DFT results

cubic InSc3N4 [Pm-3m], on the lattice of Sc3TiN4 by RPBE (remark: without LO-TO splitting) → highest phonon wavenumber at q = 0 (without LO–TO splitting) 575 cm^-1
Cd2SSe [R-3m] by DFT-LDA → E_f -0.51 eV/atom
tetragonal Pd3Fe [P4/mmm] by PET-OMat-S (machine-learned potential) (remark: not the ground state) → bulk modulus B0 127 GPa; vs experiment: Pd3Fe (atomically ordered cubic (Cu3Au type), Pm-3m): bulk modulus = 183 GPa (high-pressure powder neutron diffraction)
tetragonal Cr2ZnO4 [I41/amd] by r²SCAN → calculated Eg^dir 2.292 eV
orthorhombic Ag4NbHfSc2 [Pmm2] by r²SCAN → electronic DOS in a window of about ±0.2 eV centered on the Fermi energy 0.957 states/eV per atom
monoclinic TiK2Cl6 [P21/c] by GGA-PBEsol (remark: doubtful) → harmonic mean of the directional hole effective masses 2.071 mₑ
trigonal ZnHgCdS3 [P3m1], -1% biaxial strain in the (0001) plane by PET-MAD-S 1.6 (machine-learned potential) (remark: without LO-TO splitting) → highest phonon wavenumber at q = 0 (without LO–TO splitting) 328 cm^-1
CoPt2Si6 [I4/mmm], +6.75% shear strain between [100] and [001] by AM05 → electronic DOS in a window of about ±0.2 eV centered on the Fermi energy 0.175 states/eV per atom, strain energy per atom 12.74 meV/atom, shear stress 4.173 GPa